Calculated properties

| Formula | Space group | Case | expt. | Method | Remark | Result |
|---|---|---|---|---|---|---|
| hexagonal ordered TiP0.5Sb0.5 | P63/mmc | Cd substitutional on Sb, dopant: Cd, 25% | - | DFT (LDA) | - | mean density of states in a window of roughly ±0.4 eV centred on E_F 0.611 states/eV per atom |
| YSc5AlN7 | Cm | neutral Y-on-Sc antisite (site 4 of 5), 28-atom cell, from the pure elements | - | SevenNet-0 (machine-learned potential) | - | formation enthalpy 0.87 eV |
| trigonal La3In2Ge | P-3m1 | (10-10) facet, 18.6 Å thick layer | - | DFT-PBEsol | - | computed E_gap 0.00 eV |
| tetragonal LaCuAlSi2 | I-4m2 | (100) facet, 6.1 Å thick layer | - | r2SCAN+SOC | - | work function 3.79 eV |
| PdNiAuIn2 | P3m1 | (11-20) surface, 4.3 Å film | - | DFT-PBEsol | - | work function 4.46 eV |
| hexagonal Zr2Co12P7 | P-6 | Sc substitutional on Zr (18-fold site), 1 out of 4 | - | optPBE-vdW | doubtful: it includes the strain energy of another functional's geometry | ΔE_sub -0.23 eV |
| La4Zn4SiGe3 | C2 | - | - | DFT (r2SCAN) | doubtful: the cells may differ in a second way, such as a distortion that only some of them made, so their differences needn't come from the stated change | energy relative to the composition-weighted average of LaZnSi and LaZnGe in their I-4m2 forms -0.132 meV/atom |
| Pt2B | - | (010) film, roughly 8 Å in thickness, outermost Pt sites occupied by Pd | - | DFT (LDA) | - | work function 4.87 eV |
| Ti3NTe | Cmcm | neutral Te-on-Ti antisite (site 1 of 2), 30-atom cell, from the pure elements | - | hybrid DFT (HSE06) | doubtful: it includes the strain energy of another functional's geometry | formation enthalpy 4.89 eV |
| CrRh3 | Pm-3m | Cd substituting for Rh, 1 in 24 | - | DFT (r2SCAN) | doubtful | a-axis lattice constant 3.802 angstrom; mean dopant-site bond length (CN = 12) 2.748 angstrom; relative variation of the volume per atom 1.350 % |
| monoclinic Sc4GeAs2Se | P2/m | - | - | r2SCAN+SOC | - | mean density of states in a window of roughly ±0.4 eV centred on E_F 0.192 states/eV per atom |
| cubic Co3AuN | Pm-3m | - | - | DFT-PBEsol | - | volume 10.8 A^3/atom |
| cubic Ba2TiSnO6 | Fm-3m | neutral vacant Ti site, cell size N_atoms = 40 | - | DFT (r2SCAN) | - | total magnetization of the cell 4 μB; highest spin magnetic moment among all atomic sites 0.377 μB |
| rhombohedral VSe2 | R3m | sheet, N = 3 layers | - | rVV10 | - | net spin moment 0.32 μB per atom |
| tetragonal Cs3PdH5 | P4/mbm | neutral Cu interstitial, cell size N_atoms = 36 | - | DFT (r2SCAN) | - | total magnetization of the cell 1 μB; highest spin magnetic moment among all atomic sites 0.153 μB |
| tetragonal Hf2TaNi | P4/mmm | (110) facet, 13.2 Å thick layer | - | rev-vdW-DF2 | - | mean density of states in a window of roughly ±0.2 eV centred on E_F 0.958 states/eV per atom |
| AlS | Fm-3m | - | - | MS2 | - | mean density of states in a window of roughly ±0.4 eV centred on E_F 0.367 states/eV per atom |
| hexagonal FeCoPt | P-6m2 | (11-20) facet, 6.1 Å thick layer | - | DFT-PBEsol | - | net spin moment 1.70 μB per atom |
| β-CoSO4 | - | - | a = 8.624, b = 6.715, c = 4.744 Å (diffraction, on the paper's own axes) | DFT (r2SCAN) | not the ground state | a-axis lattice constant 8.604 angstrom; lattice parameter b 6.673 angstrom; c-axis lattice parameter 4.742 angstrom |
| tetragonal TiVGe | P4/nmm | (001) facet, 14.0 Å thick layer | - | PBEsol+DMFT | - | computed E_gap 0.00 eV |
| orthorhombic Y2AuIn8 | Cmmm | - | - | DFT (LDA) | - | mean density of states in a window of roughly ±0.4 eV centred on E_F 0.407 states/eV per atom |
| Mg3Cd2ZnTe6 | P-4m2 | neutral Cd vacancy, 48-atom cell | - | PBEsol+D3 | - | computed E_LUMO − E_HOMO 0.000 eV |
| monoclinic IrNi5 | C2/m | (100) facet, 15.0 Å thick layer | - | DFT-PBEsol | - | mean density of states in a window of roughly ±0.2 eV centred on E_F 1.683 states/eV per atom; spin polarisation in the vicinity of the Fermi level -32.88 %; highest spin magnetic moment among all atomic sites 0.699 μB |
| monoclinic La2HFCl4 | C2/m | - | - | rVV10 | - | volume 23.4 A^3/atom |